Computed values

Task: estimate the HSE06 result for cubic scandium(III) fluoride.
Answer: calculated direct band gap 9.30 eV

Q: What does r2SCAN give for nickelous sulfate (NiSO$_4$) (space group #63)?
A: The calculated direct band gap is 2.84 eV.

Q: What does PBE0 give for K3B6O10Br (space group R3m) (on the r2SCAN structure)?
A: The calculated direct band gap is 7.39 eV.

Task: estimate the r2SCAN0 result for Na$_2$SrGeS$_4$ (space group #161).
Answer: calculated direct band gap 4.91 eV
Experimentally, it has a band gap of 3.8 eV (powder, optical absorption edge).

Q: What does B3LYP give for CdI2-type vanadous chloride (space group #164) (remark: it relaxed far from the starting structure)?
A: The calculated direct band gap is 4.49 eV.

Task: estimate the r2SCANh result for AsI3 (space group R-3).
Answer: calculated direct band gap 3.10 eV

Q: What does r2SCANh give for hexagonal perovskite Ba$_3$MgSb$_2$O$_9$?
A: The calculated direct band gap is 4.82 eV.

Q: What does r2SCAN give for rock-salt YN (space group Fm-3m)?
A: The calculated direct band gap is 0.98 eV.
In experiments on it, the smallest direct gap is 1.45 eV (powder, optical absorption edge).

Task: estimate the HSE06 result for gamma-Ag2WO4 (space group Fd-3m) (on the r2SCAN structure).
Answer: calculated direct band gap 3.31 eV
Experiment gives it a band gap of 3.21 eV (powder, diffuse reflectance).

Q: What does QSGW give for zinc disulfide (ZnS$_2$) (space group #205) (on the r2SCAN structure)?
A: The calculated direct band gap is 3.60 eV.

Q: What does RPBE give for Dy3Ga5O12 (space group Ia-3d) (remark: 4f levels left out)?
A: The calculated direct band gap is 3.24 eV.

Task: estimate the r2SCAN, corrected for spin-orbit coupling result for potassium orthotungstate (K$_2$WO$_4$) (space group #12).
Answer: calculated direct band gap 5.43 eV